Calculated properties

According to r2SCAN+rVV10, LiLaTe₂ (I4₁/amd) has an enthalpy of formation of -1.6 eV per atom.
At the DFT-PBE level, K₃TaTe₄ (P4̄2₁c) shows a computed bandgap energy of 1.3 eV.
At the r2SCAN+rVV10 level, CsLiMn₂Sb₂ (I4mm) shows a ρ of 4.91 g/cm3 and a cohesive energy per atom of 2.98 eV per atom.
At the r2SCAN+rVV10 level, LiCaBi (P-62m) shows a cell volume per atom of 26 Å^3/atom.
At the DFT-r2SCAN level, MnAlC₂ (P6₃/mmc) shows a compression modulus of 220 GPa.
At the PBEsol+DMFT at 600 K with U = 7.8 eV and a fixed double counting, paramagnetic level, Fe₂B₇ (C2/m) (u: 7.8, double counting: fixed, kelvin: 600) shows a charge gap of the paramagnetic DMFT solution of 0.0 eV, a DMFT mass enhancement 1/Z of 1.4, a linear specific-heat coefficient γ (DMFT, per f.u.) of 8.8 mJ/(mol K²), a largest long-lived local moment of the paramagnet along a single axis from dynamical mean-field theory of 0.4 μB and a largest equal-time local moment ⟨m_z²⟩^(1/2) from dynamical mean-field theory (DMFT) of 1.73 μB.
At the r2SCAN+rVV10 level, Cs₂Pt₃S₄ (Fmmm) shows a magnetic moment per atom of 0.0 Bohr magnetons per atom.
According to DFT-r2SCAN, CaNiSn₃ (I4mm) has a cell volume per atom of 24 Å^3/atom.
At the DFT-r2SCAN level, VCoPt (Imm2) shows an enthalpy of formation of -0.3 eV per atom.
At the r2SCAN+rVV10 level, Cs₂PbPdCl₆ (Fm3̄m) shows a cell volume per atom of 30 Å^3/atom.
At the DFT-r2SCAN level, LaLuIrO₆ (P312) shows a maximum local magnetic moment of 1.14 μB and a magnetization of 0.00 T.
According to DFT-PBE, RbFeSi₂O₆ (Fdd2) has a magnetic moment per atom of 0.0 Bohr magnetons per atom.
According to r2SCAN+rVV10, HgPtSe₂ (C2/m) has a ρ of 9.69 g/cm3 and a cohesive energy per atom of 3.36 eV per atom.
According to DFT-r2SCAN, CeIr₃B₂ (P6/mmm) has a ρ of 15.04 g/cm3, a formation energy with respect to competing phases of 5 meV per atom, a cohesive energy per atom of 7.04 eV per atom and a density of states at the Fermi level of 0.37 per eV per atom.
According to DFT-PBE, SnPSe₃ (P2₁/c) has a cell volume per atom of 27 Å^3/atom. In experiments on it, the volume is 25.23 Å³/atom (diffraction).
According to r2SCAN+U, SrNiTeO₆ (R3) has a ρ of 4.85 g/cm3.
At the r2SCAN+rVV10 level, NaMn₂AsTe (P2/m) shows a magnetic moment per atom of 0.0 Bohr magnetons per atom.
At the PBE against the same mixture level, PdZrF₆ (R3̄) (compare: mixture) shows a PBE energy relative to the mixture of competing phases of -2 meV per atom.
According to r2SCAN+U, Pb₄Fe₃O₈Br (P4/mmm) has an enthalpy of formation of -1.5 eV per atom.
According to DFT-r2SCAN, HfTa2O6 (P42/mnm) has a magnetic moment per atom of 0.0 Bohr magnetons per atom.
According to r2SCAN+U+rVV10, AgMnFeCl6 (R3) has a maximum local magnetic moment of 4.41 μB, a magnetization of 0.00 T and a FM stabilisation energy against the most favourable competing order of -121 meV per magnetic atom.
At the DFT-r2SCAN level, LiBaN (Pnma) shows a computed bandgap energy of 0.9 eV.
According to DD-RSH-CAM with spin-orbit coupling, Sr₂InTaO₆ (I4/m) has a computed excess of the smallest direct bandgap over the fundamental bandgap at the DD-RSH-CAM level of 0.00 eV.
According to DFT-r2SCAN, Gd₂Ru₅Ga₉ (I4/mmm) has an enthalpy of formation of -0.6 eV per atom.
At the DFT-HSE06 level, Li3NbO4 (P2/c) shows a cell volume per atom of 9 Å^3/atom. Experimentally, Li3NbO4 (C2/m) has a volume of 9.39 Å³/atom (20 K, diffraction).
According to DFT-HSE06, LiPdF3 (R3c) has a computed smallest direct band-gap energy E_g,dir of 4.00 eV and a ρ of 4.63 g/cm3.
At the r2SCAN+U level, MnTcO₄ (P1̄) shows a maximum local magnetic moment of 3.94 μB, a magnetization of 0.00 T and a FM stabilisation energy against the most favourable competing order of -42.2 meV per magnetic atom.
At the DFT-r2SCAN level, NbCoGe (P4/nmm) shows a computed bandgap energy of 0.0 eV.
According to r2SCAN+rVV10, RbSbSe₂ (C2/c) has a computed bandgap energy of 1.6 eV.
According to r2SCAN+rVV10, Rb₅Sc₃Mo₂Se₁₀ (C2/m) has a cell volume per atom of 27 Å^3/atom.
According to DFT-r2SCAN, KOsBr₅ (Cmmm) has a magnetic moment per atom of 0.0 Bohr magnetons per atom.
According to HSE06 with spin-orbit coupling, CuScSiSe₄ (I4̄) has a minimum direct gap minus fundamental gap from HSE06 with spin-orbit coupling of 0.10 eV and a SOC-induced band gap narrowing (HSE06) of 0.02 eV.